First-principles data

Sn2Pb2S2SeTe (Pm), 2 + 2 superlattice by TPSS (remark: doubtful: it includes the strain energy of another functional's geometry) => formation energy -0.4 eV per atom
intermetallic Co$_{2}$AgZn (C2/m, no. 12) by DFT-LDA => formation energy 0.2 eV per atom
HfSiO$_{4}$ (Cmmm, no. 65) by DFT (PBEsol) => formation energy -3.1 eV per atom; vs measured: HfSiO4 (I41/amd): formation enthalpy = -2050 kJ/mol, or -3.542 eV/atom (powder, 298 K, drop solution calorimetry)
Ce$_{2}$TeI$_{2}$, 2D sheet by MACE-MPA-0 (machine-learned potential) (remark: doubtful: it includes the strain energy of another functional's geometry) => formation energy -1.4 eV per atom
CdSiN2 (P3m1) by MS2 (remark: doubtful: it includes the strain energy of another functional's geometry) => formation energy 0.0 eV per atom
SrS2 (I4/mmm) by r2SCAN meta-GGA => formation energy -1.5 eV per atom
3R-MoSSe by PBE+D3(BJ) => formation energy -0.8 eV per atom
LaCoNiGe2 (P4/nmm), 1 + 1 superlattice by PET-OMat-S (machine-learned potential) => formation energy -0.6 eV per atom
InGaAl2O6 (No. 8), 1/1 SL by r2SCAN meta-GGA (remark: doubtful: it includes the strain energy of another functional's geometry) => formation energy -2.6 eV per atom
B$_{2}$TaNbO$_{8}$ (I$\bar{4}$m2, no. 119), 1 + 1 superlattice by RPBE (remark: doubtful: it includes the strain energy of another functional's geometry) => formation energy -2.4 eV per atom
FeRuSiP (Pm), 2 + 2 superlattice by SevenNet-l3i5 (machine-learned potential) => formation energy -0.6 eV per atom
ZrSnGeSiO8 (Pm), 2 + 2 superlattice by SevenNet-0 (machine-learned potential) => formation energy -2.2 eV per atom